First-principles data

Within PBEsol, rock-salt BaO (space group Fm-3m) (+1% biaxial strain in the (110) plane, other dimensions held) is found to have a theoretical lowest direct band-gap energy E_dir of 1.910 eV. Experimentally, unstrained BaO (NaCl type, Fm-3m) has a smallest direct gap of 3.98 eV (single crystal, 2 K, direct gap at X point).
Within evGW0@r²SCAN, MgZnSe₂ (space group No. 160) (ε_biax = -1.2% in the (0001) plane) is found to have a theoretical lowest direct band-gap energy E_dir of 3.390 eV.
Within r2SCAN, SiC (carborundum) (space group No. 136) (ε_biax = -0.8% in the (001) plane) is found to have a theoretical lowest direct band-gap energy E_dir of 3.106 eV. In the lab, unstrained SiC (cubic, F-43m) shows a smallest direct gap of 6.0 eV (300 K).
Within TASK, CuBSSe (space group No. 24) is found to have a theoretical lowest direct band-gap energy E_dir of 2.216 eV.
Within DD-r²SCANH, Ga₃Al₂As₅ (space group No. 160) is found to have a theoretical lowest direct band-gap energy E_dir of 1.782 eV. In experiments on Al0.40Ga0.60As (alloy, F-43m), the band gap is 1.92 eV (film, 296 K, band-edge photoluminescence peak energy, composition by AES).
Pb₆SeTe₅ (space group No. 12) was studied in r²SCAN0, where its theoretical lowest direct band-gap energy E_dir equals 1.782 eV.
Zr₂Pt₂GeSi (space group No. 160) was studied in PBEsol, where its theoretical lowest direct band-gap energy E_dir equals 1.609 eV.
Mg2GeO4 (space group Imma) was studied in LDA, where its theoretical lowest direct band-gap energy E_dir equals 3.109 eV. In the lab, Mg2GeO4 (spinel, Fd-3m) shows an optical gap of 5.1 eV (film, spectroscopic ellipsometry).
MgHfSiO₅ (space group No. 9) (8 GPa) was studied in HSE06, where its theoretical lowest direct band-gap energy E_dir equals 6.308 eV.
Within r2SCAN, In₃AlSb₄ (space group No. 6) is found to have a theoretical lowest direct band-gap energy E_dir of 0.458 eV.
Within B3PW91, fluorite calcium difluoride (initially fluorite-type) is found to have a theoretical lowest direct band-gap energy E_dir of 9.985 eV. Experiment gives it a smallest direct gap of 12.1 eV (far-UV reflectance).
Within PBEsol0, Ge₅Si₃ (space group No. 6) is found to have a theoretical lowest direct band-gap energy E_dir of 1.508 eV.
Within r²SCAN+rVV10, Ga₃B₄P₇ (space group No. 119) is found to have a theoretical lowest direct band-gap energy E_dir of 0.598 eV.
Within HSE06, Na₃TeF (space group No. 221) (+3.6% uniaxial deformation along [111], cell otherwise fixed) is found to have a theoretical lowest direct band-gap energy E_dir of 3.277 eV.
Y3Al2InN6 (space group C2/m) (on the lattice of Y3Sc2InN6) was studied in r²SCAN0, where its theoretical lowest direct band-gap energy E_dir equals 3.351 eV.
Within PBEsol, Ga5As4Sb (space group I-4m2) (on the lattice of Al5As4Sb) (remark: doubtful: the gap is so narrow that the bands may be crossed or inverted) is found to have a theoretical lowest direct band-gap energy E_dir of 0.023 eV.
Zn2Ga2O5 (space group R3m) (+3% biaxial strain in the (10-10) plane, other dimensions held) was studied in DD-r²SCANH+SOC, where its theoretical lowest direct band-gap energy E_dir equals 3.577 eV.
Bi3O4Br (space group P4/mmm) was studied in CAM-B3LYP, where its theoretical lowest direct band-gap energy E_dir equals 5.419 eV.
Within MS1, Al4As3Sb (space group Pmm2) (+1% biaxial strain in the (001) plane, other dimensions held) is found to have a theoretical lowest direct band-gap energy E_dir of 1.352 eV.
Within HSE06, LiCd₂AlO₄ (space group No. 121) (lattice parameters set to LiZn₂AlO₄ values) is found to have a theoretical lowest direct band-gap energy E_dir of 3.097 eV.
Within rMS-RPBEl, B-type scandium sesquioxide (space group No. 12) (-1.5% uniaxial deformation along [001]) is found to have a theoretical lowest direct band-gap energy E_dir of 4.225 eV. In the lab, unstrained Sc2O3 (cubic, Ia-3) shows a band gap of 6.0 eV.
SbSeBr (antimony selenide bromide) (space group No. 156) (lattice parameters set to SbSeCl values) was studied in PBE0, where its theoretical lowest direct band-gap energy E_dir equals 1.639 eV.
Within HSEsol, Sr4GeSe5 (space group I4) (on the lattice of Ca4GeSe5) is found to have a theoretical lowest direct band-gap energy E_dir of 2.683 eV.
RhSbS (space group No. 198) was studied in HSE06, where its theoretical lowest direct band-gap energy E_dir equals 1.836 eV.
Ba₂TlTaO₆ (space group No. 225) was studied in r²SCANh, where its theoretical lowest direct band-gap energy E_dir equals 4.029 eV.
wurtzite beryllium monosulfide (8 GPa) was studied in HSE06, where its theoretical lowest direct band-gap energy E_dir equals 6.300 eV.
Within HISS+SOC, Li₃NbO₄ (trilithium niobate) (space group No. 139) (3 GPa) is found to have a theoretical lowest direct band-gap energy E_dir of 3.457 eV.
alpha-cristobalite SiO2 (space group P41212) was studied in r²SCANh, where its theoretical lowest direct band-gap energy E_dir equals 7.132 eV. When SiO2 (P42/mnm) is measured, the optical gap is 8.75 eV (single crystal, 290 K, optical absorption threshold).
Within PBEsol, BaSrPb₄Te₆ (space group No. 12) is found to have a theoretical lowest direct band-gap energy E_dir of 1.229 eV.
Within HSE06, Cs₄H₄TeSSe₂ (space group No. 8) is found to have a theoretical lowest direct band-gap energy E_dir of 3.595 eV.
K₄HClBr₂ (space group No. 10) (ε_biax = +2.25% in the (001) plane) was studied in TM, where its theoretical lowest direct band-gap energy E_dir equals 3.849 eV.
Within HISS, dolomite CaMgC₂O₆ is found to have a theoretical lowest direct band-gap energy E_dir of 8.893 eV.